Calculated properties

AuAg2 (space group Immm) by PET-OMAD-S (machine-learned potential) => K0 128 GPa
NbRhCo2 (space group P4/mmm) by DFT-PBEsol => K0 268 GPa
TiW6 (space group No. 166) by DFT-PBEsol => K0 291 GPa
ScTiFeRe3 (space group R3m) by MACE-MPA-0 (machine-learned potential) => K0 233 GPa
Ti3CN2 (space group No. 139) by DFT-PBEsol => K0 288 GPa
IrInO4 (space group I41md) by DFT-HSE06 => K0 218 GPa
In3GaSb4 (space group P-4m2) by vdW-DF2 => K0 29 GPa
YGaF6 (space group No. 225) by DFT-PBEsol => K0 95 GPa
In4Al2As3Bi3 (space group No. 156) by DFT-PBEsol => K0 45 GPa
CuAuIn (space group Imma) by DFT-r2SCAN => K0 93 GPa
Sn5PbC4Ge2 (space group P1) by PET-MAD-S 1.6 (machine-learned potential) => K0 88 GPa
BaCa2I4Br2 (space group No. 5) by DFT-PBEsol => K0 19 GPa
Nb3TiCN3 (space group No. 99) by DFT-PBEsol => K0 320 GPa
TaNb5V4 (space group No. 38) by DFT-PBEsol => K0 187 GPa
alpha-PbO2-type MgH2, initial structure: Pbcn by DFT-r2SCAN => K0 52 GPa [experiment: bulk modulus 44 GPa (295 K)]
CaYCuZn (space group No. 216) by PET-OMat-S (machine-learned potential) => K0 49 GPa